Formula; Symmetry; System; Functional; Remark; Average electron effective mass [m0]; measured
VCaAsO6; #8; +1% equibiaxial strain in (001), other strain components zero; LDA; doubtful; 4.43; -
GeSi13; R3m; -2% biaxial strain in the (0001) plane; optB88-vdW; -; 0.27; -
InGaP2; P3m1; +1.5% biaxial strain in the (0001) plane; vdW-DF; doubtful: the gap is so narrow that the bands may be inverted; 0.03; InGaP2 (alloy, F-43m): electron mass 0.092 m_e (film, optically detected cyclotron resonance)
4H-silicon carbide; -; -1% equibiaxial strain in (11-20); PBE; -; 0.35; unstrained SiC (4H, P63mc): electron mass 0.36 m_e (300 K)
Pb2ZrTiO6 (PZT 50/50); #25; initial symmetry Pmm2; r2SCAN+rVV10; doubtful; 1.09; -
FeO4; #15; in the unit cell of RuO4; r2SCAN+D3(BJ); -; 2.11; -
InScY2N4; #119; -; r2SCAN; -; 0.35; -
Ge3N4 (germanium nitride); #220; +1.5% equibiaxial strain in (111), other strain components zero; PBE; -; 0.20; -
HfSn3F10; #47; -; PBE; -; 0.43; -
BaSrTi2O6; P4mm; +3% biaxial strain in the (001) plane, other dimensions held; rSCAN; -; 0.69; -
Zr2PbBaO6; #123; +0.5% equibiaxial strain in (001); LDA; doubtful; 0.52; -
Au3CsO2; #164; -2.25% equibiaxial strain in (10-10), other strain components zero; TPSS; doubtful; 1.34; -
SnMg2SiO6; #146; +3% equibiaxial strain in (0001); r2SCAN; -; 0.38; -
Li5PS4Cl2; #38; -0.5% equibiaxial strain in (001); GLLB-SC; -; 1.20; -
ZrGe5N8; #166; -; LDA; -; 0.23; -
NaK4Cl5; #12; +2% equibiaxial strain in (001); PBE; -; 0.45; -